Calculated properties

| formula | symmetry | case | method | remark | result | experiment |
|---|---|---|---|---|---|---|
| Co2PtPdSi4 | Pm | - | PBE | doubtful: it includes the strain energy of another functional's geometry | formation energy per atom -0.57 eV atom⁻¹ | - |
| ZrGeSi<sub>2</sub>O<sub>8</sub> | Imm2 | - | PBEsol | - | crystallographic density D<sub>x</sub> 5.042 g/cm3; mean nearest-neighbour (NN) spacing 1.813 Å; length of lattice vector a 6.155 Å; unit-cell edge length b 6.402 Å; lattice parameter c 5.818 Å; mean Zr-site bond distance (CN = 6) 2.035 Å | - |
| HfNbSi<sub>4</sub> | F222 | - | PET-OMat-S (machine-learned potential) | without LO-TO splitting | ω<sub>max</sub>(Γ) 386 cm⁻¹ | - |
| germanium monosulfide | R3m | uniaxially strained by +2% along [0001] | PBEsol0 | doubtful: the step to a band edge, which was taken from another method's bands, may not hold here | calculated energy gap 0.90 eV | unstrained GeS (Pnma): band gap = 1.6 eV |
| Zr3Sn3N8 | Imm2 | - | PBE | - | electron effective mass 0.22 m_0 | - |
| orthorhombic CsPbSnBr5 | No. 69 | - | MACE-MPA-0 (machine-learned potential) | - | formation energy per atom -1.28 eV atom⁻¹ | - |
| NbWTe4 | - | sheet, +3% uniaxial strain in its plane, at right angles to a shortest lattice vector, other dimensions held | PW91 | - | density of electronic states g(E) within roughly 0.2 eV on either side of the Fermi level 0.687 states/eV per atom | - |
| scandium tantalate | P-4m2 | - | HSE06 | - | calculated energy gap 4.07 eV | - |
| AlWMo | I4mm | - | PBEsol | - | volume per atom 15.3 Å³ per atom | - |
| magnesium antimonide | P-3m1 | - | r2SCANh | - | calculated energy gap 0.95 eV | band gap = 0.82 eV (α, 298 K) |
| Tl<sub>2</sub>MnCoBr<sub>6</sub> | P-3m1 | (0001) plane strained biaxially by +2.25%, remaining dimensions unchanged | PBE | - | net magnetic moment μ 0.79 μ_B/atom | - |
| tantalum diselenide | - | atomically thin sheet, in the TaS<sub>2</sub> lattice | PBE | without LO-TO splitting | ω<sub>max</sub>(Γ) 273 cm⁻¹ | - |
| mercuric telluride | Pm-3m | - | WC | - | density of electronic states g(E) within roughly 0.2 eV on either side of the Fermi level 0.787 states/eV per atom; average v<sub>F</sub> 7.481 10⁵ m/s | - |
| hcp scandium | P6<sub>3</sub>/mmc | +2.25% equibiaxial strain in (10-10) | WC | - | density of electronic states g(E) within roughly 0.2 eV on either side of the Fermi level 2.038 states/eV per atom; average v<sub>F</sub> 2.278 10⁵ m/s; E<sub>strain</sub> 8.758 meV per atom; direction-averaged in-plane stress σ<sub>ip</sub> (positive for tension) 2.415 GPa | - |
| KLaTi2O6 | P4/mmm | +1.2% biaxial strain in the (001) plane | PBEsol | - | E<sub>strain</sub> 3.307 meV per atom; direction-averaged in-plane stress σ<sub>ip</sub> (positive for tension) 3.955 GPa | - |
| Gd<sub>4</sub>B<sub>2</sub>C<sub>3</sub> | Pbam | - | PBE+U | - | net magnetic moment μ 3.28 μ_B/atom | - |
| scheelite zirconium germanate | - | uniaxial [001] strain of +2.25%, laterally clamped | GLLB-SC | - | electron effective mass 0.85 m_0 | - |
| Li<sub>2</sub>RhInO<sub>4</sub> | P-3m1 | - | WC | doubtful | directionally averaged hole effective mass (harmonic mean) 6.952 m_0 | - |
| ordered Mg<sub>0.75</sub>Zn<sub>0.25</sub>S | Pm-3m | in the Mg<sub>3</sub>ZnSe<sub>4</sub> lattice | PBE | without LO-TO splitting | ω<sub>max</sub>(Γ) 217 cm⁻¹ | - |
| MgCuO2 | P-6m2 | -1% biaxial strain in the (0001) plane | PBEsol+U | - | calculated energy gap 0.00 eV | - |
| Pd2Ni2GeSi3 | Pm | -1% biaxial strain in the (001) plane | MACE-MPA-0 (machine-learned potential) | - | volume per atom 13.6 Å³ per atom | - |
| ordered Sc<sub>0.5</sub>Al<sub>0.5</sub>N | Pmc2<sub>1</sub> | ordered Pm structure with 67% unlike-atom pairs | PBE | - | volume per atom 12.4 Å³ per atom | - |
| Co<sub>6</sub>ZrSnGe<sub>5</sub> | P-6m2 | - | rev-vdW-DF2 | doubtful: it includes the strain energy of another functional's geometry | formation energy per atom -0.30 eV atom⁻¹ | - |
| PbZnSe<sub>2</sub> | P6<sub>3</sub>mc | - | PET-MAD-S 1.6 (machine-learned potential) | - | volume per atom 30.2 Å³ per atom | - |
| rocksalt nickel monoxide | - | -1.2% equibiaxial strain in (001) | rigid-ion Morse (force field) | not the ground state | volume per atom 9.0 Å³ per atom | unstrained NiO (Fm-3m): volume = 9.08 Å³/atom (diffraction) |
| Ba<sub>2</sub>SrTi<sub>3</sub>O<sub>9</sub> | P3m1 | - | MACE-MPA-0+D3(BJ) (machine-learned potential) | - | lowest zone-center optical phonon frequency (negative if imaginary) 100.7 cm⁻¹ | - |
| WVO4 | I-4m2 | started as I-4m2 | PBE | - | volume per atom 12.2 Å³ per atom | - |
| Y<sub>4</sub>Se<sub>3</sub> | R-3m | - | PBE | - | density of electronic states g(E) within roughly 0.2 eV on either side of the Fermi level 0.554 states/eV per atom | - |
| TiW | P2<sub>1</sub>/m | +1% equibiaxial strain in (001) | PBEsol | - | lowest zone-center optical phonon frequency (negative if imaginary) 130.1 cm⁻¹ | - |
| BaAl<sub>2</sub>HfO<sub>6</sub> | Imm2 | - | HSE06@PBE | - | calculated energy gap 5.71 eV | - |
| TaWMoP<sub>3</sub> | Cm | -1% equibiaxial strain in (100) | PET-MAD-S 1.6 (machine-learned potential) | - | volume per atom 14.7 Å³ per atom | - |
| La<sub>2</sub>ScAl<sub>3</sub>O<sub>9</sub> | P-3m1 | - | r2SCAN+rVV10 | - | electron effective mass 0.88 m_0 | - |